Computed values

crystal, symmetry, system, functional, remark, result, measured
NbCd2, P6/mmm, -, MACE-MPA-0 (machine-learned potential), -, incompressibility 104 GPa, -
trigonal Ge2P2Te5, "P-3m1, trigonal", at the lattice parameters of Ge2As2Te5, rVV10, without LO-TO splitting, highest Γ-point phonon frequency 230 cm-1, -
tetragonal Cs2MnCl4Br2, "I4/mmm, tetragonal", -, BLYP, -, atomic volume 33.3 Å³ per atom, -
orthorhombic FeB, "Cmcm, orthorhombic", -, DFT-r2SCAN, without LO-TO splitting, highest Γ-point phonon frequency 817 cm-1, -
orthorhombic La2Ni2AsP, "Amm2, orthorhombic", -, DFT-HSE06, -, atomic volume 19.7 Å³ per atom, -
hexagonal InN, -, -, HSE12s, -, calculated bandgap 0.81 eV, band gap = 0.7 eV (approximate)
tetragonal ZrCuGa2, "P4/nmm, tetragonal", -, mBEEF, -, formation energy -0.42 eV atom⁻¹, -
InSnSb2, Cmmm, on the lattice of AuSnSb2, DFT-HSE06, -, electronic DOS in a window of about ±0.2 eV centered on the Fermi energy 0.431 states/eV per atom, -
NaLi2F3, I4/mmm, -, AFQMC, -, cohesion energy 4.215 eV atom⁻¹, -
rhombohedral Pt2Cd2SSe3, "R3m, rhombohedral", -, DFT-r2SCAN, -, crystallographic density Dx 9.268 g/cc; mean nearest-neighbor separation 2.647 Å; unit-cell parameter a 3.857 Å; length of lattice vector c 36.87 Å; average nearest-neighbor distance at the 6-coordinate Pt site 2.602 Å, -
tetragonal Li3VO4, "I-42m, tetragonal", -, LDA+U, -, lowest optical phonon frequency at Γ (imaginary shown as negative) 245.4 cm-1; average high-frequency dielectric constant 3.339; zero-frequency electronic refractive index (directional average) 1.827; ne − no -0.003, -
monoclinic ordered Ge0.25Si0.75, "P2/m, monoclinic", -1.5% (010) biaxial strain, DFT-r2SCAN, without LO-TO splitting, highest Γ-point phonon frequency 518 cm-1, "Ge0.25Si0.75 (diamond-type random alloy, Fd-3m): highest zone-centre phonon = 502 cm⁻¹ (film, 300 K, Raman scattering)"
trigonal LiAlS2, "P-3m1, trigonal", -, DFT (LDA), -, atomic volume 15.1 Å³ per atom, -
rhombohedral KNa2BiBr6, "R3, rhombohedral", -, HISS, -, elastic stiffness constant C33 21.30 GPa; elastic stiffness constant C44 6.87 GPa; VRH Poisson's ratio 0.332; longitudinal acoustic velocity (polycrystalline average) 2.467 km/s; polycrystalline transverse sound velocity 1.237 km/s; ΘD (elastic) 127.2 K, -
Pd2PtCu, P4/mmm, -, DFT-PBEsol, -, ΘD (elastic) 295.6 K, -
cubic AcSCl, "F-43m, cubic", -0.5% (111) biaxial strain, PET-OMat-S (machine-learned potential), -, lowest optical phonon frequency at Γ (imaginary shown as negative) 143.8 cm-1, -
SnSi2Ge3, I-4m2, +2% uniaxial strain along [001], r2SCAN-L, -, calculated smallest valence-to-conduction band gap at the same k-point 0.406 eV, -
tetragonal Sr4Rh4PbSi3, "I4mm, tetragonal", -, PET-MAD-S 1.6 (machine-learned potential), doubtful: it relaxed to a cell whose proportions differ from the given one's by over 8%, elastic stiffness constant C44 32.38 GPa; VRH Poisson's ratio 0.208; longitudinal acoustic velocity (polycrystalline average) 3.823 km/s; polycrystalline transverse sound velocity 2.322 km/s; ΘD (elastic) 265.1 K, -
CaZn5P4, P-3m1, -, DFT (LDA), -, electronic DOS in a window of about ±0.2 eV centered on the Fermi energy 0.120 states/eV per atom, -
La2C2P4ClF, Pm, -, DFT-PBEsol, -, formation energy -0.76 eV atom⁻¹, -
monoclinic Cs3Rb3Au2Br4, "C2/m, monoclinic", -, MACE-MPA-0 (machine-learned potential), -, incompressibility 11 GPa, -
tetragonal Ru2AlP, "P4/mmm, tetragonal", -, SCAN, -, calculated bandgap 0.00 eV, -
tetragonal NaCu2AsTe4, "I-42m, tetragonal", -, DFT-HSE06, -, calculated smallest valence-to-conduction band gap at the same k-point 1.109 eV; direction-averaged hole mass mh (harmonic mean) 0.549 m_0, -
Mg4AuAl, I422, -, BLYP+SOC, -, formation energy -0.33 eV atom⁻¹, -
cubic TaRhNi4, "F-43m, cubic", -0.75% (001) biaxial strain, DFT-HSE06, -, electronic DOS in a window of about ±0.2 eV centered on the Fermi energy 0.619 states/eV per atom; strain energy per atom 1.767 meV per atom; average of the two in-plane principal stresses (tension taken as positive) -3.263 GPa, -
D03 Mg3La, -, -, MACE-MPA-0 (machine-learned potential), -, atomic volume 26.0 Å³ per atom, volume = 26.16 Å³/atom (diffraction)
ilmenite-type MgGeO3, -, -, PET-OMAD-S (machine-learned potential), -, atomic volume 9.8 Å³ per atom, volume = 9.67 Å³/atom (diffraction)
orthorhombic In3AlSbP3, "Pmm2, orthorhombic", -, DFT-r2SCAN, -, crystallographic density Dx 4.592 g/cc; mean nearest-neighbor separation 2.501 Å; unit-cell parameter a 4.229 Å; lattice parameter b 8.383 Å; length of lattice vector c 5.978 Å; average nearest-neighbor distance at the 4-coordinate Sb site 2.705 Å, -
trigonal Mg2HgZn5S8, "P3m1, trigonal", -, SG4, -, direction-averaged hole mass mh (harmonic mean) 0.532 m_0, -
rhombohedral BiGa3S2Te4, "R3m, rhombohedral", -, r2SCAN+D3(BJ), -, calculated bandgap 0.00 eV, -
tetragonal Si5C3, "I-42m, tetragonal", -1.5% uniaxial deformation along [001], MS-PBEl, -, atomic volume 12.5 Å³ per atom, -
HfTaW4C4, P2/m, -, PET-OMat-S (machine-learned potential), -, atomic volume 12.3 Å³ per atom, -